Calculated properties

Experimentally, V2O5 (Pmmn) has a volume of 12.65 Å³/atom (diffraction). When V2O5 [Fdd2] is calculated with r2SCAN+U, the atomic volume is 18.2 Å^3/atom.

When MnIr3 [Pm-3m] is calculated with DFT-PBE, the atomic volume is 13.9 Å^3/atom.

When Li5Mg4SiAs3 [P-43m] is calculated with DFT-r2SCAN, the atomic volume is 18.7 Å^3/atom.

In the lab, BAs (F-43m) shows a volume of 13.63 Å³/atom (diffraction). When cubic BAs [F-43m] is calculated with DFT-HSE06, the atomic volume is 13.6 Å^3/atom.

When Sr2CaP2 [P3m1] is calculated with LAK, the atomic volume is 30.8 Å^3/atom.

We ran DFT-PBE on CsFeSiO4 [F-43m] and found that its atomic volume is 19.1 Å^3/atom.

We ran DFT-r2SCAN on RaBa3Ta2O9 [P3] and found that its atomic volume is 16.8 Å^3/atom.

When Rb2AgCeF6 [Fm-3m] is calculated with r2SCAN+U, the atomic volume is 20.4 Å^3/atom.

We ran DFT-r2SCAN on RbAgTe [P6_3/mmc] and found that its atomic volume is 34.5 Å^3/atom.

When As2TeSeS [P1] is calculated with r2SCAN+D4, the atomic volume is 31.2 Å^3/atom.

We ran DFT-r2SCAN on Heusler MgPd2In and found that its atomic volume is 16.6 Å^3/atom.

When NaEuOs4P4 [P4/mmm] is calculated with DFT-r2SCAN, the atomic volume is 16.7 Å^3/atom.

We ran r2SCAN+rVV10 on Sr3SnSe4 [Fmm2] and found that its atomic volume is 30.0 Å^3/atom.

When Pb2SnC12F6 [P1] is calculated with r2SCAN+rVV10, the atomic volume is 12.3 Å^3/atom.

We ran r2SCAN+rVV10 on Tl5S2Br [P3m1] and found that its atomic volume is 31.2 Å^3/atom.

When Sc3RhN [P4/nmm] is calculated with DFT-r2SCAN, the atomic volume is 16.0 Å^3/atom.

When NaAl2OF5 [P4/mmm] is calculated with DFT-r2SCAN, the atomic volume is 10.7 Å^3/atom.

We ran r2SCAN+rVV10 on MgCr2O2Cl4 [P2_1/c] and found that its atomic volume is 18.3 Å^3/atom.

When Zr9Be8Si4Te3 [Cm] is calculated with DFT-r2SCAN, the atomic volume is 16.7 Å^3/atom.

We ran r2SCAN+U on NiFe4O8 [C2/m] and found that its atomic volume is 10.7 Å^3/atom.

We ran DFT-r2SCAN on RbMnF6 [P-1] and found that its atomic volume is 14.8 Å^3/atom.

When KRh2Te2 [I4/mmm] is calculated with DFT-r2SCAN, the atomic volume is 25.2 Å^3/atom.

When Cs2CoO3 [C2/m] is calculated with r2SCAN+U, the atomic volume is 24.0 Å^3/atom.

We ran r2SCAN+U on Cs2NiCoO4 [Cmc2_1] and found that its atomic volume is 19.1 Å^3/atom.